InSbSe3 (No. 160), ultrathin sheet, 1-layer-thick film by r2SCAN+D4 => formation energy per atom -0.43 eV/atom
GeCSi10 (No. 8) by MACE-MPA-0 (machine-learned potential) => formation energy per atom 0.12 eV/atom
half-Heusler yttrium platinum antimonide by PET-MAD-S 1.6 (machine-learned potential) => formation energy per atom -1.37 eV/atom
Ti3GeO8 (C2/m) by DFT-PBE (remark: doubtful: it includes the strain energy of another functional's geometry) => formation energy per atom -2.64 eV/atom
LaBiPb2 (No. 123) by DFT (r2SCAN) => formation energy per atom -0.58 eV/atom
Sr2MgB2S6 (No. 12) by RPBE (remark: doubtful: it includes the strain energy of another functional's geometry) => formation energy per atom -1.11 eV/atom
Sn2PbGeSi4O16 (No. 8) by MACE-MPA-0 (machine-learned potential) => formation energy per atom -2.04 eV/atom
IrCS4 (P21/c) by DFT-PBEsol => formation energy per atom 0.05 eV/atom
RuCoNi (No. 156) by vdW-DF-cx (remark: doubtful: it includes the strain energy of another functional's geometry) => formation energy per atom 0.16 eV/atom
Ni4AuCuSn2 (No. 166) by DFT (r2SCAN) => formation energy per atom -0.07 eV/atom
ilmenite cadmium metastannate by DFT-PBEsol => formation energy per atom -1.33 eV/atom
Mo3Co3Sn2Si2 (No. 6) by DFT (r2SCAN) => formation energy per atom 0.02 eV/atom
ZrSn2SiO8 (No. 8) by DFT-PBE => formation energy per atom -2.12 eV/atom
GeBiSbTe4 (No. 160), ultrathin sheet, 1-layer-thick film by optB86b-vdW (remark: doubtful: it includes the strain energy of another functional's geometry) => formation energy per atom -0.11 eV/atom
W2MoSi6 (No. 69) by DFT (r2SCAN) (remark: doubtful: it includes the strain energy of another functional's geometry) => formation energy per atom -0.35 eV/atom
MnAu4 (No. 87) by PET-OMat-S (machine-learned potential) => formation energy per atom -0.11 eV/atom
ordered Ta0.25Nb0.75P (No. 5) by DFT-PBEsol => formation energy per atom -1.09 eV/atom
NiSbSe (No. 198) by WC (remark: doubtful: it includes the strain energy of another functional's geometry) => formation energy per atom -0.26 eV/atom
Al3V3N8 (No. 146) by DFT (LDA) (remark: doubtful: it includes the strain energy of another functional's geometry) => formation energy per atom -1.16 eV/atom
SnSi2Ge3 (No. 119) by PET-OMAD-S (machine-learned potential) => formation energy per atom 0.05 eV/atom
MoTe2 (molybdenum(IV) telluride) (No. 11) by SevenNet-l3i5 (machine-learned potential) (remark: doubtful: it includes the strain energy of another functional's geometry) => formation energy per atom -0.25 eV/atom [experiment: formation enthalpy = -84 kJ/mol (powder, 298.15 K, quoted from O'Hare and Hope)]
Cs2CaHgF6 (No. 225) by DFT-PBE => formation energy per atom -2.73 eV/atom
HfSSe (No. 156), ultrathin sheet, 1-layer-thick film by PBE+rVV10L (remark: doubtful: it includes the strain energy of another functional's geometry) => formation energy per atom -1.43 eV/atom
ordered Cd0.5Zn0.5S (No. 156) by DFT-PBE => formation energy per atom -0.74 eV/atom
ordered Si0.5Sn0.5 (No. 44) by revPBE+D3(BJ) (remark: doubtful: it includes the strain energy of another functional's geometry) => formation energy per atom 0.19 eV/atom
RuIr (P-6m2) by DFT-PBE => formation energy per atom -0.02 eV/atom
Ga2TeSe (R3m) by DFT (LDA) (remark: doubtful: it includes the strain energy of another functional's geometry) => formation energy per atom -0.41 eV/atom
MoReS4 (No. 8), ultrathin sheet, 1-layer-thick film by PBE+D3(BJ) => formation energy per atom -0.62 eV/atom
Li9P2N (No. 166) by DFT (LDA) (remark: doubtful: it includes the strain energy of another functional's geometry) => formation energy per atom -0.56 eV/atom
B2CSe (No. 160) by r2SCAN+rVV10 (remark: doubtful: it includes the strain energy of another functional's geometry) => formation energy per atom 0.19 eV/atom
Mg3ZnSi4N8 (P1) by DFT (r2SCAN) (remark: doubtful: it includes the strain energy of another functional's geometry) => formation energy per atom -1.27 eV/atom
SnGeRhVTe6, ultrathin sheet by DFT (r2SCAN) (remark: doubtful: it includes the strain energy of another functional's geometry) => formation energy per atom -0.27 eV/atom